formula & space group & case & theory & volume [Å^3/atom] & observed \\
\hline
Mo2Se3Te5W2 & P3m1 & -2% uniaxial strain parallel to [0001] & rev-vdW-DF2 & 23.1 & - \\
MoNbSi8W2 & P2/m & - & PBE & 13.9 & - \\
AgP2 & P21/c & - & PET-OMAD-S (machine-learned potential) & 18.3 & volume = 18.76 Å³/atom (diffraction) \\
AlB2GaN4 & Cm & ordering with Cm symmetry, 46% of pairs unlike & PBEsol & 8.4 & - \\
D022 TaAl3 & I4/mmm & - & r²SCAN & 15.6 & volume = 15.75 Å³/atom (293 K, diffraction) \\
MoNbRu2 & P4/mmm & - & PET-MAD-S 1.6 (machine-learned potential) & 15.2 & - \\
kesterite Cu2GeTe4Zn & - & -0.8% isotropic strain within the (001) plane & PBEsol & 26.4 & - \\
low clinoenstatite MgO3Si & - & - & PBE & 10.8 & volume = 10.45 Å³/atom (diffraction) \\